First-principles data

tetragonal Cd$_4$TeSe$_2$S (I$\bar{4}$2m) / HSE06 / computed least direct gap: 1.56 eV
orthorhombic CaB$_2$C$_6$ (Fmm2) / HSE06 / computed least direct gap: 1.04 eV / density: 2.17 g/cm³ / energy above competing phases: 42 meV/atom
tetragonal LaBi$_2$O$_4$Cl (P4/mmm) / HSE06 / computed least direct gap: 2.76 eV / computed band gap with spin-orbit coupling: 2.01 eV [lab value: LaBi2O4Cl (P21/c): band gap 2.79 eV (powder, optical absorption edge)]
tetragonal Rb$_3$YF$_6$ (rubidium yttrium fluoride) (I4/mmm) / HSE06 / computed least direct gap: 7.00 eV
tetragonal AgBSe$_2$ (I$\bar{4}$2d) / HSE06+D3 / computed least direct gap: 2.46 eV / density: 6.29 g/cm³ / energy above competing phases: 30 meV/atom
monoclinic Bi$_2$(TeO$_4$)(TeO$_3$)$_2$ (C2/c) / HSE06 / computed least direct gap: 4.23 eV / density: 6.21 g/cm³ / energy above competing phases: 65 meV/atom
tetragonal Sr$_2$TeF$_2$ (I4/mmm) / HSE06 / computed least direct gap: 3.47 eV
SrAlSiH (P3m1) / HSE06 / computed least direct gap: 1.72 eV
PrCs₃Sb₂O₆ (P3̄m1) / HSE06 (remark: 4f levels left out) / computed least direct gap: 3.94 eV
orthorhombic perovskite GdGaO$_3$ / HSE06 / computed least direct gap: 5.73 eV
orthorhombic Sr$_3$CaS$_4$ (strontium calcium sulfide) (Cmmm) / HSE06 / computed least direct gap: 3.41 eV / computed band gap with spin-orbit coupling: 3.37 eV
triclinic V$_7$O$_{13}$ (vanadium oxide) (P$\bar{1}$) / HSE06 / computed least direct gap: 1.45 eV / density: 4.66 g/cm³ / energy above competing phases: 20 meV/atom
cubic Cu$_2$O (copper oxide) (Pn$\bar{3}$m) / HSE06 / computed least direct gap: 2.03 eV [lab value: band gap 2.1 eV (direct)]
2H-AgAlO$_2$ / HSE06 / computed least direct gap: 4.09 eV
orthorhombic ZnAlSbTe (Pmn2$_1$) / HSE06 / computed least direct gap: 2.13 eV / computed band gap with spin-orbit coupling: 1.92 eV
monoclinic Ag$_3$MnCl$_6$ (silver manganese chloride) (P2$_1$/c) / HSE06 / computed least direct gap: 1.48 eV / density: 4.04 g/cm³ / energy above competing phases: 28 meV/atom